Calculated properties

When C10H8Cl4O6Pb (C2/c) is calculated with r²SCAN+rVV10 shifted to the HSE06 gap, the refractive index in the long-wavelength limit is 1.73, the high-frequency dielectric constant ε_∞ is 2.98, the index of refraction at 589 nm is 1.76, the optical anisotropy Δn in the long-wavelength limit is 0.159, the birefringence (λ = 589 nm) is 0.180 and the Abbe number V_d is 26.
We ran r²SCAN+rVV10 shifted to the HSE06 gap on Na₂NpI₆ (#148) and found that its refractive index in the long-wavelength limit is 2.05, its high-frequency dielectric constant ε_∞ is 4.22, its index of refraction at 589 nm is 2.22, its optical anisotropy Δn in the long-wavelength limit is 0.012, its birefringence (λ = 589 nm) is 0.022 and its direct-transition absorption onset at α = 1 × 10⁴ cm⁻¹ is 2.42 eV.
When AgTaWO₆ (#163) is calculated with r²SCAN shifted to the HSE06 gap, the refractive index in the long-wavelength limit is 2.26, the high-frequency dielectric constant ε_∞ is 5.12, the index of refraction at 589 nm is 2.38, the optical anisotropy Δn in the long-wavelength limit is 0.094, the birefringence (λ = 589 nm) is 0.082 and the Abbe number V_d is 13.
When NASICON-type KHf₂(PO₄)₃ is calculated with r²SCAN shifted to the HSE06 gap, the refractive index in the long-wavelength limit is 1.63, the high-frequency dielectric constant ε_∞ is 2.66, the index of refraction at 589 nm is 1.65, the optical anisotropy Δn in the long-wavelength limit is 0.017, the birefringence (λ = 589 nm) is 0.018 and the Abbe number V_d is 60.
When MgAl2O4 (Fd-3m) is measured, the refractive index is 1.718 (powder, at 589 nm, grain immersion) and the electronic permittivity is 2.77 (300 K, infrared reflectance). We ran r²SCAN shifted to the HSE06 gap on MgAl₂O₄ (#156) and found that its refractive index in the long-wavelength limit is 1.67, its high-frequency dielectric constant ε_∞ is 2.79, its index of refraction at 589 nm is 1.68, its optical anisotropy Δn in the long-wavelength limit is 0.000, its birefringence (λ = 589 nm) is 0.000 and its Abbe number V_d is 78.
We ran r²SCAN shifted to the HSE06 gap on BaS₄O₁₃ (#15) and found that its refractive index in the long-wavelength limit is 1.60, its high-frequency dielectric constant ε_∞ is 2.56, its index of refraction at 589 nm is 1.61, its optical anisotropy Δn in the long-wavelength limit is 0.015, its birefringence (λ = 589 nm) is 0.016 and its Abbe number V_d is 70.
We ran r²SCAN+rVV10 shifted to the HSE06 gap on C₈H₁₂N₁₂ (#14) and found that its refractive index in the long-wavelength limit is 1.80, its high-frequency dielectric constant ε_∞ is 3.24, its index of refraction at 589 nm is 1.89, its optical anisotropy Δn in the long-wavelength limit is 0.271, its birefringence (λ = 589 nm) is 0.376 and its Abbe number V_d is 9.7.
Experiment gives Fe4O3(AsO4)2 (P-1) a refractive index of 2.2 (angelellite, at 589 nm). We ran r²SCAN+U shifted to the HSE06 gap on angelellite (Fe₄O₃(AsO₄)₂) and found that its refractive index in the long-wavelength limit is 2.07, its high-frequency dielectric constant ε_∞ is 4.26, its index of refraction at 589 nm is 2.15, its optical anisotropy Δn in the long-wavelength limit is 0.115, its birefringence (λ = 589 nm) is 0.135 and its Abbe number V_d is 17.
We ran r²SCAN shifted to the HSE06 gap on K₂HgSnO₄ (#5) and found that its refractive index in the long-wavelength limit is 1.88, its high-frequency dielectric constant ε_∞ is 3.52, its index of refraction at 589 nm is 1.94, its optical anisotropy Δn in the long-wavelength limit is 0.152, its birefringence (λ = 589 nm) is 0.153 and its Abbe number V_d is 18.
When Hf2ON2 (P1) is calculated with r²SCAN shifted to the HSE06 gap, the refractive index in the long-wavelength limit is 2.48, the high-frequency dielectric constant ε_∞ is 6.14, the index of refraction at 589 nm is 2.58, the optical anisotropy Δn in the long-wavelength limit is 0.042, the birefringence (λ = 589 nm) is 0.049 and the Abbe number V_d is 20.
We ran r²SCAN+rVV10 shifted to the HSE06 gap on Si2O3Cl2 (R-3) and found that its refractive index in the long-wavelength limit is 1.55, its high-frequency dielectric constant ε_∞ is 2.39, its index of refraction at 589 nm is 1.56, its optical anisotropy Δn in the long-wavelength limit is 0.001, its birefringence (λ = 589 nm) is 0.001 and its Abbe number V_d is 69.
We ran r²SCAN shifted to the HSE06 gap on AgRhS₂ (#194) and found that its refractive index in the long-wavelength limit is 3.22, its high-frequency dielectric constant ε_∞ is 10.3, its index of refraction at 589 nm is 4.14, its optical anisotropy Δn in the long-wavelength limit is 0.040, its birefringence (λ = 589 nm) is 0.791 and its direct-transition absorption onset at α = 1 × 10⁴ cm⁻¹ is 1.99 eV.